DFT (r2SCAN) run on AgCu2Ga (P4/mmm, tetragonal) finished: volume = 14 Å³/atom
PBE+D3(BJ) run on ordered In0.5Ga0.5Se (P6_3mc, hexagonal) finished: formation energy = -0.5 eV/atom
DFT (LDA) run on wurtzite BP finished: mean electron effective mass = 0.35 m_e; vs experiment: BP (zincblende, F-43m): electron mass 0.67 m_e (300 K)
DFT (r2SCAN) run on L10 FePd finished: density of states within about 0.2 eV of the Fermi level = 0.617 states/eV per atom, mean Fermi velocity = 5.030 10⁵ m/s, spin polarisation near the Fermi level = -59.79 %, largest spin moment on one atom = 3.226 μB; vs experiment: ordered moment 3.01 μB (for Fe, extrapolated from room temperature to 0 K, by neutron diffraction)
TPSS run on CoNi3Si8 (P4/mmm, tetragonal) finished: density of states within about 0.4 eV of the Fermi level = 0.197 states/eV per atom
DFT (PBE) run on TiVO4 (I-4m2, tetragonal) finished: volume = 11 Å³/atom
HSE06@PBE run on β-TaNO (P21/c), -0.8% biaxial strain in the (010) plane finished: calculated smallest direct gap = 3.397 eV; vs experiment: unstrained TaNO (P21/c): smallest direct gap 2.67 eV (powder, optical)
WC run on bct Sn (I4/mmm, tetragonal) finished: volume = 27 Å³/atom; vs experiment: volume 29.51 Å³/atom (diffraction)
PBEsol+U run on Cs4HgNi3F12 (R-3m) finished: calculated band gap = 2.7 eV
DFT (PBEsol) run on ordered ZnS0.875Se0.125 (P3m1, trigonal) finished: volume = 20 Å³/atom
MS2 run on MoS2, sheet (remark: without LO-TO splitting) finished: highest zone-center phonon frequency = 480 cm-1
DFT (PBE) run on LuFe2O4 (C2/m, monoclinic), -1% biaxial strain in the (001) plane finished: largest spin moment on one atom = 3.579 μB, energy relative to the unstrained cell = 2.002 meV/atom, mean in-plane stress, positive in tension = -2.181 GPa
DFT (r2SCAN) run on BaSrF2Cl2 (Imma, orthorhombic), +1.5% uniaxial strain along [001] finished: longest distance from Cl to its first shell of neighbours = 3.672 Å, mean transverse strain = -0.499 %
DFT (LDA) run on SnSi2O6 (C222, orthorhombic) finished: volume = 16 Å³/atom
DFT (PBEsol) run on TiZrSi2O8 (I-4, tetragonal), on the lattice of HfZrSi2O8 finished: calculated band gap = 2.3 eV
DFT (LDA) run on CaSrCuO3 (Imm2, orthorhombic) finished: calculated band gap = 0.0 eV